Computed values

We ran r2SCAN meta-GGA on Co₄Pt₂TiNiAl₈ in Imm2 and found that its density of states within about 0.4 eV of the Fermi energy is 0.478 states/eV per atom. When MoRe3S4Te4 in R3m (+3% biaxial strain in the (0001) plane, other dimensions held) is calculated with LDA+SOC, the density of states within about 0.4 eV of the Fermi energy is 0.274 states/eV per atom. We ran GGA-PBEsol on L11 PtPd in R-3m (remark: doubtful) and found that its density of states within about 0.4 eV of the Fermi energy is 1.599 states/eV per atom. When ZrMoN₂ in P3m1 (+1.12% shear strain between [0001] and [1-100]) is calculated with r2SCAN meta-GGA, the density of states within about 0.4 eV of the Fermi energy is 0.407 states/eV per atom, the strain energy is 0.927 meV atom⁻¹ and the shear stress component is 2.325 GPa. We ran GGA-PBEsol on Fe12Pt3Pd in I4/mmm and found that its density of states within about 0.4 eV of the Fermi energy is 1.180 states/eV per atom, its spin polarization around the Fermi energy is -31.67 % and its largest atomic spin magnetic moment is 2.640 μB. When NbW₂MoSi₈ in P2/m (+1.5% biaxial strain in the (010) plane) is calculated with DFT-LDA, the density of states within about 0.4 eV of the Fermi energy is 0.215 states/eV per atom and the average in-plane stress (σ_xx + σ_yy)/2 (tensile > 0) is 6.127 GPa. When Mn (manganese metal) in Fmmm (at 15 GPa) is calculated with GGA-PBEsol, the density of states within about 0.4 eV of the Fermi energy is 1.748 states/eV per atom and the largest atomic spin magnetic moment is 1.064 μB. Experiment gives Mn (I-43m) at ambient pressure an ordered moment of 0.6 μB (for Mn). We ran GGA-PBEsol on WNbAlN₃ in P-6 and found that its density of states within about 0.4 eV of the Fermi energy is 0.265 states/eV per atom.